{"compound": "tetragonal SnHfSr2O6", "space_group": "I4/m", "method": "PBE", "volume per atom [Å³/atom]": 13.8}
{"compound": "monoclinic CoFeB", "space_group": "Cm", "system": "+0.8% [010] uniaxial strain", "method": "PBEsol", "mean density of states in a window of roughly ±0.4 eV centred on E_F [states/eV per atom]": 0.880, "electron spin polarization in an energy window around E_F [%]": -31.41, "largest local spin magnetic moment μ_spin [Bohr magnetons]": 1.957, "ΔE vs. the undeformed cell [meV/atom]": 0.513, "tension-positive uniaxial stress [GPa]": 2.292}
{"compound": "orthorhombic TaOS", "space_group": "Cmmm", "method": "PBE", "computed bandgap [eV]": 0.00}
{"compound": "orthorhombic AgMgP", "space_group": "Pnma", "system": "+1.5% isotropic strain within the (001) plane", "method": "PBE", "remark": "without LO-TO splitting", "top zone-centre optical mode [cm^-1]": 304}
{"compound": "orthorhombic Sn2NiCoCu4", "space_group": "Amm2", "method": "TPSS", "mean density of states in a window of roughly ±0.2 eV centred on E_F [states/eV per atom]": 0.560}
{"compound": "tetragonal ordered Mg0.8Zn0.2O", "space_group": "I4/m", "system": "+2% isotropic strain within the (001) plane", "method": "PET-OMAD-S (machine-learned potential)", "volume per atom [Å³/atom]": 9.7}
{"compound": "SnGeC3", "space_group": "Cm", "method": "PBEsol", "average nearest-neighbor distance at the 4-coordinate C site [angstrom]": 1.902}
{"compound": "tetragonal ZnK3H5", "space_group": "I4/mcm", "system": "-0.75% isotropic strain within the (001) plane", "method": "PET-MAD-S 1.6 (machine-learned potential)", "volume per atom [Å³/atom]": 16.9, "experiment": "unstrained ZnK3H5 (I4/mcm): volume 17.83 Å³/atom (diffraction)"}
{"compound": "cubic WCuBa2O6", "space_group": "Fm-3m", "method": "PBEsol", "net magnetization [μB per atom]": 0.10}
{"compound": "orthorhombic ordered In0.5Ga0.5P0.5Sb0.5", "space_group": "Pmm2", "system": "-1.6% isotropic strain within the (010) plane", "method": "PET-MAD-S 1.6 (machine-learned potential)", "lowest optical phonon frequency at Γ (imaginary shown as negative) [cm^-1]": 61.06}
{"compound": "tetragonal ordered In0.5Al0.5Sb", "space_group": "P-4m2", "method": "PBEsol", "remark": "doubtful", "lattice parameter c [angstrom]": 6.337}
{"compound": "2H-WSe2", "space_group": "P63/mmc", "method": "r²SCAN+rVV10", "lowest optical phonon frequency at Γ (imaginary shown as negative) [cm^-1]": 21.76}
{"compound": "monoclinic Li6F5Br", "space_group": "P2/m", "method": "HSE06@PBE", "computed direct band gap [eV]": 4.233}
{"compound": "rhombohedral AlGaB3N5", "space_group": "R3m", "system": "+1.5% isotropic strain within the (11-20) plane", "method": "PBEsol", "volume per atom [Å³/atom]": 8.0}
{"compound": "cubic ordered Sc0.25Ga0.75N", "space_group": "Pm-3m", "system": "(110) plane strained biaxially by +1.5%, remaining dimensions unchanged", "method": "SevenNet-l3i5 (machine-learned potential)", "lowest optical phonon frequency at Γ (imaginary shown as negative) [cm^-1]": -137.4}
{"compound": "orthorhombic ordered Mg0.5Zn0.5O", "space_group": "Pmn21", "method": "PBEsol", "density ρ [g cm⁻³]": 4.273, "average nearest-neighbor distance ⟨d_NN⟩ [angstrom]": 1.968}
{"compound": "C15 Fe2Zr", "method": "PBEsol", "lattice constant a [angstrom]": 6.935, "density ρ [g cm⁻³]": 8.082, "average nearest-neighbor distance ⟨d_NN⟩ [angstrom]": 2.593, "shortest bond length from Zr to its first coordination sphere [angstrom]": 2.875, "longest Zr bond length in the first coordination shell [angstrom]": 3.003, "experiment": "a = 7.06 Å, density 7614 kg/m³ (C15 Laves, polycrystal, theoretical density from lattice constant, XRD)"}
{"compound": "monoclinic TaLi7As4", "space_group": "C2/c", "method": "PBEsol", "volume per atom [Å³/atom]": 18.4}
{"compound": "monoclinic ordered CdTe0.5Se0.5", "space_group": "Cm", "system": "+1.5% [010] uniaxial strain", "method": "PBE", "direction-averaged hole mass m_h (harmonic mean) [m0]": 0.150, "ΔE vs. the undeformed cell [meV/atom]": 0.824, "tension-positive uniaxial stress [GPa]": 0.578}
{"compound": "rhombohedral MoTi4C2N3", "space_group": "R3m", "method": "TPSS", "remark": "doubtful: it includes the strain energy of another functional's geometry", "formation energy from the elements [eV/atom]": -1.25}
{"compound": "Hg2AsI", "space_group": "P3m1", "method": "PBEsol", "mean density of states in a window of roughly ±0.2 eV centred on E_F [states/eV per atom]": 0.296, "mean Fermi velocity ⟨v_F⟩ [10⁵ m/s]": 6.659}
{"compound": "monoclinic NbZr2CN2", "space_group": "Cm", "system": "Cm-ordered, unlike-pair fraction 56%", "method": "r2SCAN", "mean density of states in a window of roughly ±0.4 eV centred on E_F [states/eV per atom]": 0.432, "relative energy E_rel (reference: Pm ordering) [meV/atom]": -7.216}
{"compound": "trigonal ReSnS3Se", "space_group": "P3m1", "system": "at a pressure of 1.5 GPa", "method": "PBE", "density of states at the Fermi level [states/eV per atom]": 0.399, "electron spin polarization in an energy window around E_F [%]": 75.43, "largest local spin magnetic moment μ_spin [Bohr magnetons]": 0.795}
{"compound": "rhombohedral Sn2Cu3Ni3", "space_group": "R-3m", "system": "at a pressure of 4 GPa", "method": "PBE", "volumetric strain [%]": -2.678}